Computed values

Compound	Symmetry	Case	Theory	Remark	Result	observed
Sr2ZnO2Br2	C2/m	-	HSE	-	computed minimum direct energy gap 5.150 eV	-
As3 Hf2 Sn1	P$\bar{4}$m2, no. 115	-	HSE	-	density of states within about 0.2 eV of the Fermi energy 0.261 states/eV per atom	-
BeZn2CdSeTe3	Pm	at 4 GPa	r²SCAN	-	atomic volume 25.3 Å^3/atom	-
Cs1 H4 K1 Rb2	Cmmm, no. 65	-	AM05	-	directionally averaged hole effective mass (harmonic mean) 0.894 m0; energy of mixing ΔE$_{mix}$ (reference states: Rb$_3$KH$_4$ and Cs$_3$KH$_4$, both in space group Cmmm) 1.166 meV atom⁻¹	-
CMo2	P-3m1	-	HSEsol	-	atomic volume 12.1 Å^3/atom	-
Ga4 N5 Sc1	I$\bar{4}$m2, no. 119	-	MACE-MPA-0 (machine-learned potential)	-	atomic volume 12.2 Å^3/atom	-
chalcopyrite copper indium sulfide	-	-2% equibiaxial strain in (100)	HSE	-	atomic volume 21.2 Å^3/atom	unstrained CuInS2 (I-42d): volume 21.20 Å³/atom (diffraction)
Os1 Pt4	I4/m, no. 87	-	mBEEF	-	enthalpy of formation 0.06 eV atom⁻¹	-
In4P3Sb	Amm2	-	r²SCAN	-	atomic volume 28.0 Å^3/atom	-
sodium selenoantimonate	I$\bar{4}$2m, no. 121	-	WC	doubtful: it includes the strain energy of another functional's geometry	enthalpy of formation -0.63 eV atom⁻¹	-
Co1 H6 La1	R$\bar{3}$m, no. 166	-	r²SCAN	-	atomic volume 8.4 Å^3/atom	-
Cd1 Se2 Zn1	P3m1, no. 156	(1,1) superlattice	GGA-PBEsol	-	Γ-point frequency of the computational cell's topmost phonon branch 209.1 cm⁻¹	-
Ag2 O5 Sc2 Se2 Sr3	I4/mmm, no. 139	-	vdW-DF-C09	-	computed minimum direct energy gap 1.286 eV	band gap 2.4 eV (polycrystal, 295 K, diffuse reflectance)
Mo1 S4 Zr1	Pm, no. 6	+1.5% equibiaxial strain in (001)	r2SCAN+D3(BJ)	-	longest center-to-vertex distance in the Mo coordination polyhedron 2.461 Å; out-of-plane strain normal to (001) -0.978 %	-
TaMnFeSn	F-43m	-	AM05	doubtful: the gap is so narrow that the bands may be crossed or inverted	computed minimum direct energy gap 0.150 eV	-
Cd2 Hg1 S4 Zn1	R3m, no. 160	-	Stillinger-Weber (force field)	-	lowest optical phonon frequency at Γ (imaginary shown as negative) 47.98 cm⁻¹	-
Cd2Pb2SnS5	R3m	on the lattice of Mg2Pb2SnS5	GGA-PBEsol	-	lowest optical phonon frequency at Γ (imaginary shown as negative) 39.46 cm⁻¹	-
Hf1 N3 Ta1 Zr1	C2/c, no. 15	-	r2SCAN+rVV10	-	enthalpy of formation -1.69 eV atom⁻¹	-
MgIn2GeN4	I-42m	-1.5% biaxial strain in the (100) plane, other dimensions held	GGA-PBEsol	without LO-TO splitting	top zone-centre optical mode 703 cm⁻¹	-
Mo1 Re1 S3 Te1	P3m1, no. 156	at 1.5 GPa	HSE06+D3(BJ)	-	computed electronic band gap 0.00 eV	-
tellurantimony (antimony telluride)	-	-	HSE06+D3(BJ)	-	computed minimum direct energy gap 0.192 eV	-
Ag2 K2 S4 Th1	C2/m, no. 12	under uniaxial strain of +0.8% in the [100] direction	HSE	-	atomic volume 25.6 Å^3/atom	-
Ag1 Li2 P1 S1 Se3	Cm, no. 8	-	SevenNet-0 (machine-learned potential)	doubtful: it relaxed to a cell whose proportions differ from the given one's by over 8%	Hill-averaged shear modulus G$_H$ 5.10 GPa; E$_{VRH}$ 14.04 GPa; Γ-point frequency of the computational cell's topmost phonon branch 492.3 cm⁻¹; energy of mixing ΔE$_{mix}$ (reference states: Li$_2$AgPS$_4$ and Li$_2$AgPSe$_4$, both in space group I$\bar{4}$2m) -1.961 meV atom⁻¹; VRH Poisson's ratio 0.377; longitudinal acoustic velocity (polycrystalline average) 2.631 km s⁻¹	-
N1 Pt1 V3	Pm$\bar{3}$m, no. 221	-	PET-MAD-S 1.6 (machine-learned potential)	-	longitudinal acoustic velocity (polycrystalline average) 5.601 km s⁻¹; v$_t$ (polycrystal) 2.557 km s⁻¹; elastic Debye temperature θ$_D$ 374.0 K	-
ErInCu4	F-43m	-	r²SCAN	-	magnetization M 0.50 μB/atom	-
Ga1 Pt1	P6$_3$/mmc, no. 194	-	WC	-	density of states within about 0.2 eV of the Fermi energy 0.239 states/eV per atom	-
InGaNBi	Pmn21	on the lattice of InGaNSb	r2SCAN+SOC	-	computed electronic band gap 0.00 eV	-
Al4NPAs2	Pm	-	GGA-PBEsol	-	enthalpy of formation -0.54 eV atom⁻¹	-
InTe	Fm-3m	-	LAK	-	density of states within about 0.4 eV of the Fermi energy 0.440 states/eV per atom	-
C2 Ge1 Si1	P$\bar{6}$m2, no. 187	at 3 GPa	r2SCAN+D3(BJ)	-	computed electronic band gap 1.54 eV	-
W3Fe5	P4/mmm	at 1.5 GPa	GGA-PBEsol	-	density of states within about 0.2 eV of the Fermi energy 0.809 states/eV per atom; degree of spin polarisation around E$_F$ 4.19 %; maximum local spin moment 1.999 Bohr magnetons	-
Fe4HfSi3	P4/mmm	-	optB88-vdW	doubtful: the average over energy may be far from the value at the Fermi level itself, and can even change the other way	density of states within about 0.2 eV of the Fermi energy 0.390 states/eV per atom	-